Computed values

We ran DFT-r2SCAN on a neutral vacancy on the germanium sublattice in RuPd2NiGe2 in No. 115 (supercell size: 24 atoms) and found that its density of states within about 0.4 eV of the Fermi energy is 0.676 states/eV per atom.
We ran AM05 on an indium-on-silicon substitution in Si4Ge3C in No. 215 (1 out of 16) and found that its density of states within about 0.4 eV of the Fermi energy is 0.180 states/eV per atom.
We ran DFT-PBE on a neutral vacancy on the gold sublattice in PtAu in No. 123 (supercell size: 32 atoms) (remark: doubtful) and found that its density of states within about 0.4 eV of the Fermi energy is 0.854 states/eV per atom.
We ran DFT-PBEsol on TaNbV4N6 in No. 38 and found that its density of states within about 0.4 eV of the Fermi energy is 0.345 states/eV per atom and its alloy formation enthalpy from the P-62m parent compounds TaNb5N6 and TaV5N6 is 12.05 meV per atom.
When a cadmium-on-tin substitution (site 4 of 4) in Ag5CuSn2 in No. 6 (25% Cd substitution) is calculated with r²SCAN+D3(BJ), the density of states within about 0.4 eV of the Fermi energy is 0.282 states/eV per atom.
We ran DFT-r2SCAN on cubic Laves phase ZrFe2 and found that its density of states within about 0.4 eV of the Fermi energy is 0.556 states/eV per atom, its spin polarization near EF is -5.90 % and its highest spin magnetic moment among all atomic sites is 2.237 μ_B. Experimentally, ZrFe2 (Fd-3m) has an ordered moment of 2.11 μB (for Fe, leaving out a diffuse negative magnetisation, at 4.2 K, by polarised neutron diffraction, on a single crystal).
We ran DFT-PBE on a copper-on-rhodium substitution in B2 rhodium aluminide (1 out of 16) and found that its density of states within about 0.4 eV of the Fermi energy is 0.357 states/eV per atom.
When a neutral Pd-on-Fe antisite in FePdSi4 in R-3m (24-atom cell) is calculated with DFT-PBEsol, the density of states within about 0.4 eV of the Fermi energy is 0.321 states/eV per atom.
We ran DFT-PBE on a neutral vacancy on the aluminum sublattice (next to 2 Al, 2 Ga and 8 Ti) in Ti4GaAl3 in No. 65 (supercell size: 32 atoms) and found that its density of states within about 0.4 eV of the Fermi energy is 0.874 states/eV per atom.
When a neutral vacancy on the niobium sublattice in Ti2NbN3 in No. 2 (supercell size: 24 atoms) is calculated with WC, the density of states within about 0.4 eV of the Fermi energy is 0.368 states/eV per atom.
When a vanadium-on-tungsten substitution in WMoN2 in No. 25 (1 out of 8) is calculated with DFT-r2SCAN, the density of states within about 0.4 eV of the Fermi energy is 0.530 states/eV per atom.
We ran DFT-r2SCAN on a bismuth-on-silicon substitution (next to 4 Ge, 1 Mo, 1 Si and 4 W) in W2MoGe2Si4 in No. 44 (1 out of 12) and found that its density of states within about 0.4 eV of the Fermi energy is 0.168 states/eV per atom.
When neutral antisite zirconium on the titanium sublattice (site 1 of 2) in ZrTi4N5 in No. 12 (supercell size: 30 atoms) is calculated with DFT-PBEsol, the density of states within about 0.4 eV of the Fermi energy is 0.396 states/eV per atom.
When HfZr3CN3 in No. 107 is calculated with RPBE, the density of states within about 0.4 eV of the Fermi energy is 0.267 states/eV per atom.
We ran DFT-PBE on a carbon-on-nitrogen substitution in Cs3Y3N2 in No. 189 (1 out of 6) and found that its density of states within about 0.4 eV of the Fermi energy is 0.929 states/eV per atom.
We ran DFT-PBE on neutral antisite molybdenum on the aluminum sublattice (next to 10 Al and 2 Mo) in MoAl5 in No. 167 (supercell size: 48 atoms) and found that its density of states within about 0.4 eV of the Fermi energy is 0.305 states/eV per atom.
We ran r²SCAN+D3(BJ) on a neutral vacancy on the tungsten sublattice in NbWS2Se2 in No. 187 (supercell size: 24 atoms) and found that its density of states within about 0.4 eV of the Fermi energy is 0.643 states/eV per atom.
We ran PW91 on BaMg4Y in No. 187 and found that its density of states within about 0.4 eV of the Fermi energy is 0.932 states/eV per atom.
We ran DFT (LDA) on Sc substituting for Ca in CaHgGeSb2 in P-6m2 (12.5% Sc) (remark: doubtful: the cells may differ in a second way, such as a distortion that only some of them made, so their differences needn't come from the stated change) and found that its density of states within about 0.4 eV of the Fermi energy is 0.403 states/eV per atom.
We ran DFT-PBEsol on Bi substituting for Si in B20 NiSi in P213 (25% Bi) and found that its density of states within about 0.4 eV of the Fermi energy is 0.458 states/eV per atom.
We ran DFT-PBE on HfNi3 in P63/mmc and found that its density of states within about 0.4 eV of the Fermi energy is 0.380 states/eV per atom.
We ran DFT-PBE on HfTi4N5 in No. 166 and found that its density of states within about 0.4 eV of the Fermi energy is 0.394 states/eV per atom.
We ran DFT-r2SCAN on Zr2TiPtSi4 in No. 6 and found that its density of states within about 0.4 eV of the Fermi energy is 0.482 states/eV per atom.
We ran DFT-r2SCAN on TaSi2 in P3212 and found that its density of states within about 0.4 eV of the Fermi energy is 0.285 states/eV per atom.
We ran DFT-r2SCAN on a nitrogen-on-carbon substitution (next to 1 Mo and 3 Si) in MoSiC2 in No. 186 (25% N substitution) and found that its density of states within about 0.4 eV of the Fermi energy is 0.475 states/eV per atom.
When a platinum-on-copper substitution in LiBeIrCu in No. 216 (1 out of 8) is calculated with DFT-r2SCAN, the density of states within about 0.4 eV of the Fermi energy is 0.280 states/eV per atom.
When a mercury-on-indium substitution in silver indium telluride (AgInTe2) in No. 166 (1 out of 7) is calculated with DFT-PBEsol, the density of states within about 0.4 eV of the Fermi energy is 0.484 states/eV per atom.
We ran DFT-PBEsol on cobalt distannide (CoSn2) in No. 140 and found that its density of states within about 0.4 eV of the Fermi energy is 0.538 states/eV per atom.
When a neutral vacancy on the oxygen sublattice (next to 2 Ti and 1 V) in HfTi2VO8 in No. 65 (supercell size: 24 atoms) is calculated with MS2 (remark: doubtful), the density of states within about 0.4 eV of the Fermi energy is 0.171 states/eV per atom and the spin polarization near EF is 67.86 %.
When an oxygen-on-nitrogen substitution (site 1 of 3) in Hf3CN2 in No. 10 (25% O substitution) is calculated with LAK, the density of states within about 0.4 eV of the Fermi energy is 0.263 states/eV per atom.
When neutral antisite manganese on the zinc sublattice in MnZn in No. 221 (supercell size: 32 atoms) is calculated with DFT-PBEsol, the density of states within about 0.4 eV of the Fermi energy is 0.694 states/eV per atom, the spin polarization near EF is -16.87 %, the total magnetic moment per cell is 45.89 μ_B and the highest spin magnetic moment among all atomic sites is 2.828 μ_B.
We ran DFT-r2SCAN on a sheet of SnCuO2 (remark: doubtful) and found that its density of states within about 0.4 eV of the Fermi energy is 0.267 states/eV per atom.